Calculated properties

Si vacancy defect on the FeB-type TiSi(010) surface terminated by both Si and Ti atoms, ideal cut; PBEsol + transition-state theory with r2SCAN vibrations (remark: the same calculation in r2SCAN missed its lab check on pure metals' adatoms; this ideal face wouldn't be stable in equilibrium); log₁₀(D∥ / cm² s⁻¹) of the defect at 300 °C, parallel to [001]: -21.8; base-10 logarithm of the surface mass-transport coefficient δD in cm³ s⁻¹ in the [001] direction at 100 °C, stoichiometric material: -59.1; base-10 logarithm of the surface mass-transport coefficient δD in cm³ s⁻¹ in the [001] direction at 300 °C, stoichiometric material: -41.5; base-10 logarithm of the surface mass-transport coefficient δD in cm³ s⁻¹ in the [001] direction at 400 °C, stoichiometric material: -36.6
LaAg₃Al₂ (P6/mmm); r²SCAN; unit cell dimension a: 5.748 Å; unit cell dimension c: 4.248 Å; vs observed: a = 5.565, c = 4.521 Å (diffraction)
(101̄0) 180° domain wall in wurtzite MgS, the zigzag inversion boundary IDB*; GGA-PBEsol (remark: not checked against measurements); domain wall energy density: 80.3 mJ/m²; areal energy barrier for rigid domain-wall motion by one step: 173.1 mJ/m²; polarization difference across the domain wall: 108.2 μC/cm²
ordered Hf₀.₅Zr₀.₅O₂ (Pc), pair made of an O interstitial and an O interstitial (Oᵢ–Oᵢ), polar orthorhombic phase, Hf and Zr in alternate (001) planes, charge +2, on the O site with 2 Hf at 2.04 to 2.13 Å and 1 Zr at 2.17 Å and the O site with 2 Zr at 2.04 to 2.16 Å and 1 Hf at 2.13 Å, atom: O with 1 O at 1.47 Å, 1 Hf at 2.04 Å and 1 Zr at 2.19 Å, part of the defect; r²SCAN; O Bader charge q (ground state): -0.66 e